DFT results

## scheelite-type lanthanum orthoarsenate, (001) slab
HSE06, as a correction to r2SCAN+rVV10 results
ionization energy (HSE06): 8.25 eV
depth of the HSE06 conduction band minimum below the vacuum level: 1.93 eV

## AgCuInGaTe4 (#82), (110) slab
HSE06, as a correction to r2SCAN+rVV10 results
ionization energy (HSE06): 5.25 eV
hybrid-functional (HSE06) electron affinity at the most stable facet: 3.99 eV

## zircon-type ScVO4 (I41/amd), (110) surface, atoms: as cut, against: InP
HSE06, as a correction to r2SCAN+rVV10 results
ionization energy (HSE06): 8.77 eV
depth of the HSE06 conduction band minimum below the vacuum level: 4.60 eV

## Bi2OSe2 (#166), (0001) slab
HSE06, as a correction to r2SCAN+rVV10 results
ionization energy (HSE06): 5.44 eV
hybrid-functional (HSE06) electron affinity at the most stable facet: 5.04 eV

## In4SeS5 (#59), (111) slab
HSE06, as a correction to r2SCAN+rVV10 results
remark: about 0.6 eV more on a face of like energy; a learned potential puts a cut that couldn't be used 0.05 J/m² lower; the crystal distorts in a learned potential
ionization energy (HSE06): 6.62 eV
depth of the HSE06 conduction band minimum below the vacuum level: 5.36 eV

## indium gallium antimonide (InGa3Sb4) (#215), (110) slab
HSE06, as a correction to r2SCAN+rVV10 results
ionization energy (HSE06): 4.75 eV
hybrid-functional (HSE06) electron affinity at the most stable facet: 4.04 eV

## rocksalt calcium monotelluride, (100) slab
HSE06, as a correction to r2SCAN+rVV10 results
ionization energy (HSE06): 4.94 eV
depth of the HSE06 conduction band minimum below the vacuum level: 2.82 eV
experiment: CaTe (Fm-3m): electron affinity = 3.53 eV (temperature dependence of conductivity and thermionic emission)

## SnB2O3F2 (#157), (10-10) slab
HSE06, as a correction to r2SCAN+rVV10 results
ionization energy (HSE06): 7.05 eV
depth of the HSE06 conduction band minimum below the vacuum level: 1.25 eV

## ZnSiF6 (R-3), (01-12) surface, against: GaN
HSE06, as a correction to r2SCAN+rVV10 results
ionization energy (HSE06): 11.84 eV
depth of the HSE06 conduction band minimum below the vacuum level: 3.22 eV

## La2O2Te (lanthanum oxytelluride) (#139), (103) slab
HSE06, as a correction to r2SCAN+rVV10 results
ionization energy (HSE06): 4.52 eV
depth of the HSE06 conduction band minimum below the vacuum level: 1.63 eV

## Ca2Ti3O8 (C2/m), (100) surface, against: water
HSE06, as a correction to r2SCAN+rVV10 results
ionization energy (HSE06): 4.47 eV
depth of the HSE06 conduction band minimum below the vacuum level: 0.04 eV

## PbUO4 (lead uranate) (#57), (010) slab, against: TiO2
HSE06, as a correction to r2SCAN+rVV10 results
ionization energy (HSE06): 5.93 eV
depth of the HSE06 conduction band minimum below the vacuum level: 2.87 eV

## Zn2Sn2AsP3 (#5), (11-1) slab
HSE06, as a correction to r2SCAN+rVV10 results
ionization energy (HSE06): 5.44 eV
hybrid-functional (HSE06) electron affinity at the most stable facet: 3.99 eV

## HgCd2Se2S (#44), (010) slab
HSE06, as a correction to r2SCAN+rVV10 results
ionization energy (HSE06): 6.28 eV
hybrid-functional (HSE06) electron affinity at the most stable facet: 5.19 eV

## BaGeSi3O9 (#188), (11-20) slab, against: GaN
HSE06, as a correction to r2SCAN+rVV10 results
ionization energy (HSE06): 9.34 eV
depth of the HSE06 conduction band minimum below the vacuum level: 3.29 eV

## cesium dysprosium sulfide (CsDyS2) (#194), (0001) slab
HSE06, as a correction to r2SCAN+rVV10 results
remark: 4f levels left out
ionization energy (HSE06): 2.36 eV
hybrid-functional (HSE06) electron affinity at the most stable facet: -0.71 eV

## Li2CaSiO4 (lithium calcium orthosilicate) (#31), (010) slab
HSE06, as a correction to r2SCAN+rVV10 results
ionization energy (HSE06): 6.92 eV
hybrid-functional (HSE06) electron affinity at the most stable facet: 0.01 eV

## stannite AZTS, (102) slab
HSE06, as a correction to r2SCAN+rVV10 results
ionization energy (HSE06): 6.33 eV
depth of the HSE06 conduction band minimum below the vacuum level: 4.87 eV

## cesium zinc scandium selenide (CsZnScSe3) (#63), (010) slab
HSE06, as a correction to r2SCAN+rVV10 results
remark: about 2.0 eV more on a face of like energy
ionization energy (HSE06): 3.00 eV
depth of the HSE06 conduction band minimum below the vacuum level: 0.40 eV

## BaCdOTe (#186), (10-10) slab
HSE06, as a correction to r2SCAN+rVV10 results
ionization energy (HSE06): 4.95 eV
depth of the HSE06 conduction band minimum below the vacuum level: 2.30 eV

## zinc gallium tin arsenide (ZnGa2SnAs4) (#121), (110) slab
HSE06, as a correction to r2SCAN+rVV10 results
ionization energy (HSE06): 5.23 eV
hybrid-functional (HSE06) electron affinity at the most stable facet: 4.19 eV

## silver cadmium indium sulfide (AgCd2InS4) (#31), (110) slab
HSE06, as a correction to r2SCAN+rVV10 results
ionization energy (HSE06): 6.44 eV
hybrid-functional (HSE06) electron affinity at the most stable facet: 4.49 eV

## BiSbTe3 (#160), (0001) slab
HSE06, as a correction to r2SCAN+rVV10 results
ionization energy (HSE06): 4.56 eV
hybrid-functional (HSE06) electron affinity at the most stable facet: 4.15 eV

## potassium yttrium cadmium selenide (KYCdSe3) (#63), (010) slab
HSE06, as a correction to r2SCAN+rVV10 results
ionization energy (HSE06): 3.90 eV
hybrid-functional (HSE06) electron affinity at the most stable facet: 0.90 eV

## strontium palladium fluoride (SrPdF5) (#15), (100) slab
HSE06, as a correction to r2SCAN+rVV10 results
ionization energy (HSE06): 8.81 eV
hybrid-functional (HSE06) electron affinity at the most stable facet: 5.87 eV

## barium indium oxide (Ba3In2O6) (#139), (001) slab
HSE06, as a correction to r2SCAN+rVV10 results
ionization energy (HSE06): 4.97 eV
depth of the HSE06 conduction band minimum below the vacuum level: 2.85 eV

## strontium calcium zirconium oxide (Sr2CaZr3O9) (#123), (110) slab, atoms: as cut, against: water
HSE06, as a correction to r2SCAN+rVV10 results
ionization energy (HSE06): 9.25 eV
depth of the HSE06 conduction band minimum below the vacuum level: 4.37 eV

## BaS3 (P-421m), (100) surface
HSE06, as a correction to r2SCAN results
ionization energy (HSE06): 5.92 eV
depth of the HSE06 conduction band minimum below the vacuum level: 3.43 eV

## cristobalite-type boron arsenate (#82), (100) slab
HSE06, as a correction to r2SCAN+rVV10 results
ionization energy (HSE06): 11.29 eV
depth of the HSE06 conduction band minimum below the vacuum level: 4.45 eV

## sodium palladium fluoride (Na2PdF5) (#14), (001) slab
HSE06, as a correction to r2SCAN+rVV10 results
remark: about 1.2 eV more on a face of like energy
ionization energy (HSE06): 6.87 eV
hybrid-functional (HSE06) electron affinity at the most stable facet: 3.85 eV

## cesium lanthanum cadmium telluride (CsLaCdTe3) (#63), (010) slab
HSE06, as a correction to r2SCAN+rVV10 results
ionization energy (HSE06): 3.50 eV
hybrid-functional (HSE06) electron affinity at the most stable facet: 1.24 eV

## SiAs4Se8 (#5), (001) slab, against: water
HSE06, as a correction to r2SCAN+rVV10 results
ionization energy (HSE06): 5.76 eV
depth of the HSE06 conduction band minimum below the vacuum level: 4.11 eV